Relaxed structures from a DFT study of Bi on Te's site in TeO2 (P41212)

They can include metastable forms and reference structures, such as a clean host or a free molecule. Learned potentials proposed many of the starting structures, and made any amorphous part.

A periodic cell (BiO32Te15, charge -1), relaxed in r2SCAN with forces of up to 0.15 eV/Å left:
48
Lattice="-9.6885 0 0 0 -9.6885 0 -4.8443 -4.8443 7.7035" pbc="T T T"
Te -4.728 -9.528 0
Te -9.528 -4.722 0.007
Te -4.696 -4.694 0.007
Bi -0.016 -0.02 0.006
O -8.029 -6.058 0.518
O -3.108 -5.958 0.548
O -7.826 -1.252 0.476
O -3.043 -1.105 0.525
O -4.182 -8.379 1.396
O -8.962 -3.602 1.413
O -4.159 -3.52 1.385
O -8.993 -8.433 1.576
Te -7.516 -7.227 1.931
Te -2.562 -7.124 1.926
Te -7.345 -2.319 1.922
Te -2.55 -2.271 1.926
O -6.092 -10.345 2.45
O -10.894 -5.54 2.421
O -6.097 -5.472 2.427
O -10.935 -10.362 2.453
O -8.515 -11.45 3.292
O -3.688 -11.434 3.333
O -3.658 -6.571 3.349
O -8.49 -6.568 3.42
Te -4.998 -4.951 3.837
Te -9.785 -9.85 3.875
Te -4.972 -9.822 3.863
Te -9.812 -4.973 3.856
O -11.418 -3.666 4.292
O -6.593 -8.553 4.389
O -11.411 -8.517 4.364
O -6.608 -3.688 4.417
O -5.512 -6.109 5.25
O -10.308 -10.961 5.273
O -5.491 -10.957 5.265
O -10.375 -6.065 5.289
Te -12.075 -12.364 5.77
Te -7.169 -12.203 5.782
Te -11.962 -7.41 5.777
Te -7.12 -7.399 5.782
O -13.3 -4.136 6.124
O -13.244 -9.023 6.299
O -8.38 -8.997 6.322
O -8.466 -4.119 6.284
O -10.921 -12.887 7.192
O -6.122 -12.692 7.24
O -10.82 -7.964 7.171
O -5.965 -7.89 7.192

A periodic cell (BiO32Te15, charge +1), relaxed in r2SCAN with forces of up to 0.28 eV/Å left:
48
Lattice="-9.6885 0 0 0 -9.6885 0 -4.8443 -4.8443 7.7035" pbc="T T T"
Te -9.529 -4.704 0.018
Te -4.651 -4.745 0.01
Bi -0.17 -0.269 0.271
O -8.108 -6.108 0.544
O -3.048 -6.01 0.526
O -7.916 -1.245 0.46
O -3.04 -1.152 0.569
O -4.186 -8.385 1.429
O -8.948 -3.59 1.44
O -4.179 -3.577 1.435
O -9.097 -8.537 1.752
Te -7.574 -7.261 1.946
Te -7.315 -2.324 1.887
Te -2.542 -7.136 1.955
Te -2.622 -2.367 1.954
O -6.06 -10.314 2.314
O -6.068 -5.568 2.424
O -10.94 -5.532 2.447
O -10.823 -10.458 2.47
O -3.676 -11.38 3.348
O -8.363 -11.417 3.361
O -3.629 -6.611 3.383
O -8.519 -6.529 3.425
Te -4.988 -9.738 3.743
Te -9.72 -9.784 3.832
Te -4.999 -5.001 3.833
Te -9.834 -5.001 3.873
O -11.378 -8.579 4.344
O -6.624 -8.496 4.316
O -6.61 -3.67 4.259
O -11.583 -3.722 4.418
O -5.579 -10.879 5.118
O -10.262 -11.019 5.246
O -10.353 -6.106 5.299
O -5.532 -6.102 5.287
Te -7.087 -12.152 5.595
Te -11.873 -12.084 5.708
Te -11.931 -7.468 5.778
Te -7.112 -7.387 5.771
O -13.202 -9.067 6.315
O -8.329 -9.05 6.34
O -4.463 -13.297 6.356
O -8.279 -4.08 6.383
O -5.669 -12.667 6.93
O -10.967 -12.902 7.146
O -10.785 -8.005 7.172
O -5.929 -7.85 7.187
Te -9.497 -14.357 7.692

A periodic cell (BiO32Te15, charge +3), relaxed in r2SCAN with forces of up to 0.35 eV/Å left:
48
Lattice="-9.6885 0 0 0 -9.6885 0 -4.8443 -4.8443 7.7035" pbc="T T T"
O -7.977 -5.958 0.533
O -3.067 -6.04 0.544
O -7.906 -1.164 0.526
O -2.997 -1.214 0.48
O -0.997 -7.753 0.874
O -4.23 -3.581 1.31
O -8.925 -3.51 1.412
O -3.888 -8.467 1.537
O -9.506 -8.262 1.454
Te -7.239 -2.338 1.815
Te -2.616 -2.395 1.916
Te -7.438 -7.006 1.998
Te -2.571 -7.04 2.015
O -6.068 -10.332 2.35
O -10.816 -10.552 2.355
O -6.052 -5.647 2.42
O -10.947 -5.627 2.482
O -3.719 -11.47 3.311
O -8.505 -6.484 3.447
O -8.256 -11.508 3.468
O -3.658 -6.562 3.465
Te -4.961 -9.842 3.786
Te -9.901 -9.741 3.783
Te -9.877 -4.961 3.924
Te -5.007 -4.933 3.873
O -11.466 -8.346 4
O -6.69 -3.715 4.222
O -6.531 -8.492 4.31
O -11.494 -3.748 4.381
O -5.697 -11.019 5.13
Te -7.416 -12.011 5.231
O -10.344 -10.801 5.224
O -10.344 -6.096 5.343
O -5.551 -6.013 5.305
Te -11.972 -7.405 5.684
Te -7.151 -7.462 5.763
Te -12.131 -12.433 5.866
O -13.232 -9.03 6.191
O -13.507 -4.066 6.175
O -8.243 -9.122 6.293
O -8.266 -4.083 6.342
O -10.79 -8.073 6.978
O -10.872 -12.926 7.213
O -5.881 -7.809 7.157
Te -9.526 -9.609 7.606
Bi -4.999 -5.205 7.62
Te -9.399 -14.354 7.702
Te -14.318 -9.471 7.681

A periodic cell (BiO32Te15, atomic moments summing to 0.9 μB), relaxed in r2SCAN with forces of up to 0.14 eV/Å left:
48
Lattice="-9.6885 0 0 0 -9.6885 0 -4.8443 -4.8443 7.7035" pbc="T T T"
Te -4.691 -9.537 0.019
Te -9.538 -4.691 0.001
Te -4.686 -4.683 0.01
Bi -0.022 -0.021 0.009
O -8.064 -6.076 0.54
O -7.827 -1.238 0.466
O -3.048 -1.117 0.537
O -3.11 -5.94 0.566
O -4.179 -8.374 1.412
O -8.963 -3.591 1.415
O -4.176 -3.514 1.405
O -8.932 -8.491 1.635
Te -2.552 -7.103 1.94
Te -7.353 -2.294 1.925
Te -2.557 -2.286 1.944
Te -7.51 -7.192 1.96
O -10.946 -10.347 2.429
O -6.071 -10.349 2.442
O -10.887 -5.53 2.425
O -6.088 -5.555 2.454
O -8.523 -11.416 3.297
O -3.667 -11.44 3.377
O -8.489 -6.569 3.447
O -3.639 -6.56 3.382
Te -9.819 -9.839 3.859
Te -4.965 -9.81 3.861
Te -9.807 -4.963 3.861
Te -4.992 -4.976 3.867
O -11.406 -8.488 4.343
O -6.595 -8.516 4.347
O -11.414 -3.65 4.273
O -6.57 -3.68 4.424
O -10.398 -10.941 5.266
O -5.504 -10.919 5.279
O -5.503 -6.106 5.292
O -10.374 -6.047 5.294
Te -12.041 -12.358 5.758
Te -7.137 -12.197 5.794
Te -11.951 -7.396 5.78
Te -7.132 -7.403 5.777
O -13.344 -4.09 6.077
O -13.225 -9.023 6.307
O -8.365 -9.018 6.314
O -8.44 -4.117 6.305
O -10.93 -12.916 7.182
O -10.792 -7.955 7.158
O -5.966 -7.895 7.186
O -6.086 -12.67 7.256

A periodic cell (BiO32Te15, charge +2, atomic moments summing to 0.9 μB), relaxed in r2SCAN with forces of up to 0.77 eV/Å left:
48
Lattice="-9.6885 0 0 0 -9.6885 0 -4.8443 -4.8443 7.7035" pbc="T T T"
Te -9.496 -4.705 0.025
Bi -9.918 -0.391 0.438
O -3.066 -5.972 0.516
O -7.946 -1.257 0.529
O -8.171 -6.193 0.574
O -2.996 -1.157 0.621
O -4.186 -8.383 1.427
O -4.233 -3.573 1.442
O -8.904 -3.619 1.465
O -9.166 -8.602 1.885
Te -2.576 -7.114 1.925
Te -7.252 -2.365 1.894
Te -7.547 -7.266 1.998
Te -2.667 -2.437 1.976
O -6.03 -10.329 2.309
O -6.113 -5.643 2.414
O -10.928 -5.545 2.43
O -10.735 -10.53 2.51
O -8.265 -11.444 3.419
O -3.657 -11.398 3.394
O -3.648 -6.601 3.377
O -8.514 -6.572 3.475
Te -4.984 -9.759 3.756
Te -9.701 -9.648 3.835
Te -5.021 -5.034 3.796
Te -9.824 -5.018 3.856
O -6.66 -3.677 4.197
O -11.364 -8.544 4.281
O -6.575 -8.458 4.329
O -11.522 -3.681 4.366
O -5.659 -10.904 5.106
O -10.289 -10.95 5.263
O -10.402 -6.09 5.293
O -5.509 -6.039 5.317
Te -7.269 -12.078 5.394
Te -11.798 -12.079 5.694
Te -11.933 -7.455 5.764
Te -7.072 -7.367 5.796
O -4.654 -13.227 6.33
O -13.15 -9.124 6.321
O -8.297 -9.018 6.354
O -8.264 -4.086 6.367
O -5.809 -12.766 6.873
O -10.92 -12.917 7.135
O -10.765 -7.979 7.133
O -5.872 -7.826 7.203
Te -9.476 -14.358 7.681
Te -9.495 -9.584 7.684

A periodic cell (BiO32Te15, charge +2, atomic moments summing to 0.8 μB), relaxed in r2SCAN with forces of up to 0.37 eV/Å left:
48
Lattice="-9.6885 0 0 0 -9.6885 0 -4.8443 -4.8443 7.7035" pbc="T T T"
Te -9.495 -4.732 0.005
O -7.755 -5.863 0.436
O -3.127 -5.958 0.53
O -8.083 -1.296 0.49
O -3.066 -1.191 0.502
O -8.688 -8.399 0.716
O -4.116 -8.438 1.41
O -4.213 -3.558 1.422
O -9.06 -3.631 1.463
Te -7.208 -6.937 1.898
Te -2.663 -2.391 1.932
Te -7.426 -2.321 1.904
Te -2.599 -7.077 1.957
O -10.879 -10.335 2.338
O -6.119 -10.387 2.402
O -11.108 -5.417 2.515
O -6.089 -5.39 2.475
O -8.628 -6.62 3.073
O -8.538 -11.426 3.326
O -3.799 -6.597 3.338
O -3.677 -11.462 3.37
Te -5.021 -9.865 3.844
Te -9.764 -9.802 3.761
Te -9.853 -5.013 3.852
Te -4.952 -4.915 3.931
O -6.618 -8.524 4.323
O -11.44 -8.652 4.357
O -6.586 -3.699 4.354
O -11.483 -3.809 4.651
O -10.238 -10.953 5.212
O -10.254 -6.275 5.183
O -5.545 -10.967 5.28
O -5.482 -6.029 5.358
Te -11.92 -7.449 5.736
Te -7.163 -12.275 5.778
Te -11.78 -12.054 5.8
Te -7.236 -7.509 5.76
O -8.482 -4.218 6.226
O -8.405 -9.058 6.27
O -13.281 -8.967 6.28
O -13.291 -13.479 7.139
O -6.13 -12.935 7.179
O -10.805 -7.977 7.166
O -6.031 -7.909 7.188
O -10.715 -12.607 7.263
Te -9.572 -14.345 7.69
Te -9.557 -9.559 7.7
Bi -5.347 -5.36 7.694

A periodic cell (BiO32Te15, charge +1), relaxed in r2SCAN with forces of up to 0.20 eV/Å left:
48
Lattice="-9.6885 0 0 0 -9.6885 0 -4.8443 -4.8443 7.7035" pbc="T T T"
Te -9.444 -4.729 0
O -7.799 -1.24 0.357
O -3.095 -6.015 0.49
O -3.166 -1.319 0.458
O -8.207 -6.297 0.706
O -4.121 -8.449 1.402
O -4.262 -3.702 1.398
O -8.855 -3.629 1.415
Te -2.562 -7.125 1.919
Te -2.707 -2.436 1.911
Te -7.345 -2.237 1.866
Te -7.411 -7.151 2.2
O -9.098 -8.823 2.294
O -1.515 -10.42 2.357
O -10.91 -5.509 2.44
O -6.181 -10.271 2.454
O -6.142 -5.609 2.514
O -8.617 -11.342 3.198
O -3.867 -11.562 3.292
O -3.68 -6.591 3.346
Te -9.924 -9.898 3.567
O -8.484 -6.51 3.598
Te -4.971 -9.861 3.836
Te -9.834 -4.902 3.858
Te -4.96 -4.928 3.851
O -11.08 -8.384 4.198
O -6.564 -3.643 4.345
O -11.389 -3.508 4.274
O -6.494 -8.4 4.359
O -10.157 -10.69 5.202
O -5.539 -10.894 5.293
O -10.461 -5.923 5.328
O -5.449 -5.955 5.379
Te -11.82 -7.444 5.727
Te -12.091 -12.377 5.822
Te -7.125 -12.253 5.799
Te -7.121 -7.423 5.853
O -13.242 -4.174 6.114
O -8.209 -9.05 6.328
O -8.369 -4.205 6.298
O -13.018 -9.144 6.369
O -10.8 -12.809 7.131
O -10.618 -7.931 7.069
O -6.014 -12.781 7.203
O -5.818 -7.844 7.17
Bi -4.948 -5.05 7.513
Te -9.503 -9.622 7.591
Te -9.556 -14.388 7.68

A periodic cell (BiO64Te31, charge -1), relaxed in r2SCAN:
96
Lattice="0 9.6885 -7.7035 9.6885 0 -7.7035 -9.6885 0 -7.7035" pbc="T T T"
O -1.259 8.982 -20.686
O 1.16 7.923 -19.784
Te -0.124 9.519 -19.273
O -1.762 5.993 -18.756
O -0.683 8.391 -17.862
O 4.153 8.393 -17.841
Te -2.287 7.12 -17.334
Te 2.538 7.087 -17.323
O -3.565 5.504 -16.813
O 1.252 5.488 -16.8
O -1.165 6.6 -15.919
O 3.668 6.568 -15.905
Te -4.703 4.989 -15.407
Te 0.116 4.953 -15.394
Te 4.949 4.952 -15.407
Bi 9.636 9.641 -15.407
O 1.644 3.617 -14.889
O -3.113 3.708 -14.872
O -7.87 8.417 -14.915
O -3.092 8.528 -14.893
O 1.717 8.503 -14.895
O 6.596 8.53 -14.894
O -4.188 6.128 -14.001
O 0.662 6.08 -13.983
O 5.5 6.1 -14.01
O 0.652 1.247 -13.833
Te 2.143 2.437 -13.488
Te -2.562 2.545 -13.497
Te -7.376 7.354 -13.473
Te -2.571 7.405 -13.48
Te 2.252 7.392 -13.469
Te 7.088 7.373 -13.479
O -6.127 4.129 -12.951
O -1.245 4.126 -12.966
O 3.552 4.202 -12.996
O -6.116 8.981 -12.965
O -1.301 9.009 -12.951
O 3.565 9.002 -12.99
O -3.679 3.07 -12.071
O 5.963 3.083 -12.089
O -3.698 7.929 -12.057
O 1.131 7.946 -12.062
O 5.977 7.928 -12.074
O 1.172 3.107 -11.992
Te 4.649 4.702 -11.587
Te 9.519 4.69 -11.562
Te 4.664 9.561 -11.566
Te -4.99 4.652 -11.522
Te -0.131 4.668 -11.545
Te -5 9.522 -11.547
Te -0.173 9.568 -11.54
O -1.747 1.134 -11.047
O 3.072 1.121 -11.035
O -6.609 5.967 -11.021
O -1.765 5.98 -11.037
O 3.067 6.013 -11.04
O 4.126 3.566 -10.158
O -5.49 3.555 -10.113
O -0.69 3.568 -10.121
O 8.978 3.575 -10.143
O -0.711 8.434 -10.127
O 4.124 8.446 -10.144
Te -7.255 2.147 -9.623
Te -2.3 2.255 -9.64
Te 2.55 2.274 -9.639
Te 7.349 2.315 -9.637
Te -2.319 7.091 -9.632
Te 2.542 7.13 -9.613
O -3.614 0.667 -9.127
O 1.246 0.657 -9.112
O 6.069 0.663 -9.141
O -3.592 5.502 -9.101
O 1.259 5.508 -9.1
O -6.079 1.645 -8.221
O -1.189 1.72 -8.215
O 3.668 1.731 -8.215
O 8.408 1.82 -8.193
O -1.163 6.6 -8.217
O 3.703 6.578 -8.238
Te -4.739 0.119 -7.715
Te 0.121 0.124 -7.703
Te 4.962 0.135 -7.715
Te 0.132 4.966 -7.693
O -3.123 3.671 -7.204
O 1.728 3.674 -7.19
O -4.205 1.257 -6.311
O 0.654 1.25 -6.296
O 5.505 1.263 -6.309
O 0.659 6.076 -6.269
Te -2.605 2.541 -5.787
Te 2.27 2.554 -5.768
O -1.299 4.155 -5.268
O 1.117 3.073 -4.37
O 3.103 1.175 -3.415
O -1.77 1.163 -3.326
O 1.238 0.658 -1.577

A periodic cell (BiO64Te31, charge +1), relaxed in r2SCAN with forces of up to 0.13 eV/Å left:
96
Lattice="0 9.6885 -7.7035 9.6885 0 -7.7035 -9.6885 0 -7.7035" pbc="T T T"
O -1.501 8.942 -20.749
O 1.084 8.064 -19.797
Te -0.258 9.484 -19.505
Te 4.699 9.542 -19.254
O -1.692 6.087 -18.761
O -0.585 8.645 -17.888
O 4.096 8.462 -17.842
Te 2.563 7.049 -17.297
Te -2.27 7.087 -17.276
O -3.509 5.564 -16.813
O 1.417 5.369 -16.679
O -1.014 6.623 -15.971
O 3.801 6.56 -15.966
O -5.932 6.612 -15.935
Te -4.684 5.009 -15.397
Te 0.159 4.924 -15.346
O 6.476 8.36 -14.952
O -3.079 3.728 -14.904
O -7.855 8.501 -14.944
O -3.016 8.502 -14.903
O 1.74 8.462 -14.922
O 1.472 3.377 -14.696
O 5.434 5.946 -13.994
O -4.165 6.124 -13.992
O 0.728 6.031 -13.932
Te -2.533 2.579 -13.511
Te 6.966 7.252 -13.495
Te -7.38 7.466 -13.485
Te -2.542 7.425 -13.438
Te 2.276 7.421 -13.444
Te 2.276 2.542 -13.207
O 0.587 0.907 -13.032
O 3.536 4.104 -12.966
O -6.115 4.152 -12.969
O -6.154 9.062 -12.956
O 3.52 9.066 -12.986
O -1.214 4.172 -12.924
O -1.31 9.014 -12.887
O -3.664 3.082 -12.093
O 5.966 3.095 -12.122
O 5.837 7.815 -12.104
O -3.745 7.945 -12.075
O 1.124 7.964 -12.052
O 1.246 3.251 -11.806
Te -4.975 4.691 -11.557
Te 4.7 4.71 -11.573
Te -0.13 9.633 -11.56
Te 4.687 9.554 -11.588
Te -0.136 4.8 -11.516
O -1.425 1.295 -11.176
O -6.503 1.232 -11.109
O -6.607 6.005 -11.062
O 3.121 6.025 -11.056
O -1.753 6.117 -11.057
O 3.128 1.286 -11.046
O -5.453 3.636 -10.105
O 4.213 3.643 -10.119
O 8.965 3.632 -10.115
O -0.718 3.737 -10.057
O 4.148 8.478 -10.134
O -0.668 8.588 -10.036
Te -2.161 2.288 -9.674
Te -7.173 2.155 -9.59
Te 2.585 2.333 -9.567
Te 7.386 2.314 -9.63
Te -2.379 7.1 -9.586
Te 2.597 7.14 -9.621
O 6.15 0.619 -9.138
O -3.452 0.653 -9.149
O 1.401 0.684 -9.113
O -3.49 5.471 -9.094
O 1.311 5.536 -9.065
O -1.032 1.784 -8.274
O -5.936 1.676 -8.242
O 3.784 1.816 -8.201
O 8.497 1.774 -8.229
O -1.127 6.694 -8.227
Bi -0.11 9.499 -7.951
Te -4.631 0.136 -7.764
Te 0.21 0.137 -7.755
Te -4.73 4.878 -7.78
Te 4.976 0.155 -7.737
Te 0.17 5.011 -7.666
O -3.084 3.627 -7.266
O 1.712 3.691 -7.147
O -4.122 1.232 -6.309
O 0.707 1.216 -6.298
O 5.613 1.214 -6.314
O 0.682 6.156 -6.258
Te -2.567 2.545 -5.798
Te 2.282 2.563 -5.739
O -1.29 4.19 -5.257
O 1.117 3.067 -4.343
Te -0.14 4.69 -3.855
O -1.725 1.232 -3.367
O 1.336 0.636 -1.568

A periodic cell (BiO64Te31, charge +2, atomic moments summing to 0.8 μB), relaxed in r2SCAN:
96
Lattice="0 9.6885 -7.7035 9.6885 0 -7.7035 -9.6885 0 -7.7035" pbc="T T T"
O -1.149 8.995 -20.75
O 1.187 7.878 -19.724
Te -0.066 9.492 -19.261
O -0.643 8.399 -17.859
O 4.173 8.396 -17.883
Te 2.601 7.113 -17.363
Te -2.278 7.115 -17.326
O 1.275 5.53 -16.855
O -3.608 5.539 -16.847
O 3.743 6.582 -15.953
O -1.157 6.545 -15.922
O -5.978 6.604 -15.863
Te -4.702 4.973 -15.411
Te 0.188 5.007 -15.414
O -3.071 3.702 -14.96
O 1.95 3.839 -14.936
O -8.078 8.373 -14.88
O -3.135 8.513 -14.909
O 6.7 8.53 -14.907
O 1.761 8.575 -14.886
O 0.992 1.291 -14.684
O -4.139 6.064 -13.973
O 0.678 6.151 -13.999
O 5.488 6.172 -14.005
Te -2.546 2.577 -13.546
Te 2.528 2.757 -13.51
Te -7.413 7.341 -13.485
Te 7.061 7.335 -13.457
Te -2.561 7.4 -13.498
Te 2.248 7.465 -13.444
O -6.096 4.18 -13.018
O -1.266 4.196 -13.008
O -6.129 8.98 -13.011
O -1.291 9.037 -12.96
O 3.612 4.304 -12.932
O 3.511 9.088 -12.898
O 1.149 3.054 -12.264
O -3.675 3.123 -12.138
O 5.962 3.128 -12.084
O -3.692 7.896 -12.076
O 5.991 8.003 -12.083
O 1.097 7.978 -12.045
Te -4.931 4.752 -11.678
Te -0.096 4.668 -11.614
Te -4.991 9.516 -11.604
Te -0.185 9.618 -11.567
Te 4.764 4.745 -11.451
Te 9.529 4.694 -11.52
Te 4.67 9.575 -11.5
O -1.697 1.102 -11.081
O 3.111 1.153 -11.065
O 7.908 5.991 -11.051
O -6.553 5.942 -11.04
O -1.686 5.991 -11.047
O 3.129 5.984 -10.98
O -6.651 1.094 -10.802
O -0.593 3.515 -10.215
O -5.383 3.578 -10.211
O 4.194 3.567 -10.12
O 8.988 3.554 -10.116
O 4.223 8.384 -10.116
O -0.678 8.547 -10.068
Te -2.216 2.251 -9.682
Te -2.357 7.049 -9.665
Te 2.554 2.245 -9.647
Te 7.347 2.272 -9.647
Te -6.92 2.515 -9.601
Te 2.591 7.128 -9.578
O 6.026 0.637 -9.202
O -3.532 0.672 -9.13
O 1.278 0.664 -9.136
O -3.514 5.482 -9.116
O 1.288 5.539 -9.073
O -8.43 1.046 -8.264
O 8.384 1.599 -8.26
O 3.66 1.717 -8.203
O -1.111 1.754 -8.237
O -5.84 1.946 -8.171
O -1.152 6.695 -8.222
Te 0.148 0.144 -7.711
Te -4.665 0.177 -7.71
Te 4.953 0.169 -7.736
Te 0.172 4.945 -7.684
Te -4.689 4.995 -7.704
Bi -0.497 9.18 -7.715
O -3.1 3.739 -7.168
O 1.719 3.654 -7.213
O -4.136 1.257 -6.267
O 0.668 1.278 -6.282
O 5.549 1.28 -6.344
O 0.642 6.023 -6.221
Te 2.251 2.542 -5.776
Te -2.561 2.592 -5.764
O -1.27 4.161 -5.244
O 1.179 3.108 -4.346
O -1.802 1.183 -3.407

A periodic cell (BiO32Te15, charge +3), relaxed in HSE06:
48
Lattice="-9.6885 0 0 0 -9.6885 0 -4.8443 -4.8443 7.7035" pbc="T T T"
Te -4.517 -9.48 0.006
O -7.985 -5.969 0.546
O -3.069 -6.017 0.533
O -3.014 -1.223 0.48
O -7.931 -1.146 0.558
O -1.085 -7.755 0.916
O -4.238 -3.584 1.304
O -8.886 -3.521 1.391
O -3.803 -8.457 1.537
O -9.586 -8.258 1.471
Te -7.238 -2.325 1.809
Te -2.64 -2.388 1.911
Te -7.464 -7.012 2.008
Te -2.585 -6.996 1.994
O -6.059 -10.333 2.336
O -10.827 -10.586 2.38
O -6.057 -5.692 2.431
O -10.958 -5.64 2.501
O -3.729 -11.464 3.301
O -8.228 -11.517 3.449
O -8.521 -6.479 3.44
O -3.641 -6.567 3.453
Te -4.972 -9.856 3.774
Te -9.94 -9.726 3.777
Te -9.895 -4.972 3.939
Te -5.03 -4.954 3.866
O -11.461 -8.343 4.002
O -6.672 -3.727 4.209
O -6.52 -8.498 4.314
O -11.485 -3.756 4.401
O -5.703 -11.023 5.104
Te -7.401 -12.014 5.195
O -10.35 -10.77 5.223
O -10.357 -6.106 5.341
O -5.526 -6.031 5.292
Te -11.97 -7.42 5.67
Te -7.124 -7.481 5.766
Te -12.104 -12.441 5.88
O -13.224 -9.026 6.195
O -13.469 -4.055 6.233
O -8.255 -9.096 6.281
O -8.264 -4.076 6.336
O -10.803 -8.076 6.971
O -10.844 -12.916 7.208
O -5.879 -7.841 7.154
Te -9.524 -9.584 7.587
Bi -4.964 -5.164 7.639
Te -14.306 -9.47 7.675

A periodic cell (BiO32Te15, charge +2, net moment 1 μB), relaxed in HSE06 with forces of up to 0.31 eV/Å left:
48
Lattice="-9.6885 0 0 0 -9.6885 0 -4.8443 -4.8443 7.7035" pbc="T T T"
Te -9.47 -4.715 0.005
O -7.766 -5.856 0.442
O -3.142 -5.954 0.529
O -8.096 -1.306 0.481
O -3.08 -1.198 0.502
O -8.681 -8.412 0.704
O -4.099 -8.441 1.411
O -4.206 -3.561 1.415
O -9.052 -3.631 1.465
Te -7.221 -6.911 1.899
Te -2.686 -2.38 1.925
Te -7.45 -2.301 1.898
Te -2.619 -7.057 1.955
O -10.865 -10.335 2.334
O -6.121 -10.401 2.406
O -11.102 -5.428 2.513
O -6.103 -5.394 2.484
O -8.628 -6.606 3.075
O -8.541 -11.411 3.324
O -3.802 -6.576 3.333
O -3.675 -11.455 3.366
Te -5.04 -9.885 3.846
Te -9.772 -9.817 3.758
Te -9.863 -5.027 3.851
Te -4.969 -4.918 3.929
O -6.608 -8.523 4.329
O -11.423 -8.655 4.364
O -6.573 -3.698 4.357
O -11.465 -3.81 4.646
O -10.245 -10.964 5.199
O -10.262 -6.273 5.182
O -5.559 -10.97 5.28
O -5.481 -6.009 5.361
Te -11.9 -7.467 5.739
Te -7.147 -12.296 5.785
Te -11.752 -12.071 5.798
Te -7.224 -7.533 5.769
O -8.48 -4.211 6.225
O -8.407 -9.05 6.279
O -13.282 -8.949 6.281
O -13.296 -13.478 7.144
O -6.148 -12.948 7.193
O -10.801 -7.992 7.167
O -6.037 -7.923 7.189
O -10.702 -12.616 7.257
Te -9.555 -14.321 7.69
Te -9.551 -9.553 7.701
Bi -5.338 -5.346 7.691

A periodic cell (BiO32Te15, charge +1), relaxed in HSE06 with forces of up to 0.17 eV/Å left:
48
Lattice="-9.6885 0 0 0 -9.6885 0 -4.8443 -4.8443 7.7035" pbc="T T T"
Te -9.426 -4.722 0.004
O -7.818 -1.255 0.366
O -3.111 -6.025 0.49
O -3.186 -1.326 0.457
O -8.2 -6.288 0.724
O -4.107 -8.456 1.396
O -4.26 -3.71 1.391
O -8.849 -3.642 1.42
Te -2.578 -7.115 1.919
Te -2.737 -2.426 1.905
Te -7.366 -2.229 1.873
Te -7.417 -7.124 2.217
O -9.095 -8.816 2.335
O -1.526 -10.435 2.363
O -6.192 -10.276 2.457
O -6.137 -5.617 2.519
O -10.922 -5.518 2.451
O -8.634 -11.34 3.191
O -3.88 -11.555 3.285
O -3.686 -6.578 3.336
Te -9.939 -9.9 3.553
O -8.481 -6.487 3.601
Te -4.989 -9.873 3.831
Te -4.967 -4.934 3.845
Te -9.86 -4.91 3.859
O -11.085 -8.393 4.196
O -6.552 -3.652 4.341
O -11.384 -3.508 4.292
O -6.471 -8.39 4.375
O -10.133 -10.654 5.19
O -5.556 -10.9 5.278
O -10.486 -5.93 5.317
O -5.432 -5.94 5.376
Te -11.807 -7.467 5.718
Te -12.069 -12.378 5.831
Te -7.12 -12.268 5.783
Te -7.097 -7.443 5.867
O -13.23 -4.152 6.139
O -8.188 -9.041 6.346
O -8.376 -4.194 6.292
O -13.018 -9.148 6.374
O -10.79 -12.81 7.133
O -10.615 -7.95 7.051
O -6.017 -12.803 7.176
O -5.803 -7.854 7.174
Bi -4.921 -5.033 7.48
Te -9.488 -9.615 7.583
Te -9.546 -14.372 7.673

A periodic cell (BiO32Te15, charge -1), relaxed in HSE06 with forces of up to 0.15 eV/Å left:
48
Lattice="-9.6885 0 0 0 -9.6885 0 -4.8443 -4.8443 7.7035" pbc="T T T"
Bi -9.679 -9.68 0.005
Te -9.512 -4.709 0.011
Te -4.683 -4.682 0.006
O -8.04 -6.059 0.523
O -3.119 -5.958 0.548
O -7.843 -1.252 0.479
O -3.053 -1.109 0.528
O -4.172 -8.383 1.393
O -8.954 -3.606 1.414
O -4.148 -3.521 1.38
O -8.981 -8.428 1.559
Te -7.534 -7.215 1.934
Te -2.579 -7.109 1.922
Te -7.369 -2.304 1.919
Te -2.564 -2.256 1.928
O -10.897 -5.554 2.426
O -6.09 -5.475 2.431
O -10.933 -10.374 2.455
O -6.094 -10.361 2.452
O -8.514 -11.438 3.292
O -3.689 -11.421 3.328
O -3.658 -6.561 3.344
O -8.494 -6.557 3.414
Te -5.011 -4.965 3.837
Te -9.801 -9.864 3.874
Te -4.987 -9.837 3.861
Te -9.83 -4.991 3.858
O -11.406 -3.669 4.299
O -6.579 -8.553 4.39
O -11.403 -8.515 4.368
O -6.597 -3.686 4.417
O -5.524 -6.104 5.249
O -10.311 -10.951 5.271
O -5.508 -10.956 5.26
O -10.389 -6.069 5.285
Te -12.061 -12.382 5.769
Te -7.152 -12.225 5.786
Te -11.953 -7.425 5.779
Te -7.101 -7.414 5.778
O -13.291 -4.127 6.143
O -13.245 -9.014 6.305
O -8.379 -8.985 6.326
O -8.466 -4.111 6.284
O -10.918 -12.896 7.188
O -6.118 -12.703 7.237
O -10.82 -7.974 7.167
O -5.966 -7.901 7.188
Te -9.555 -14.354 7.7
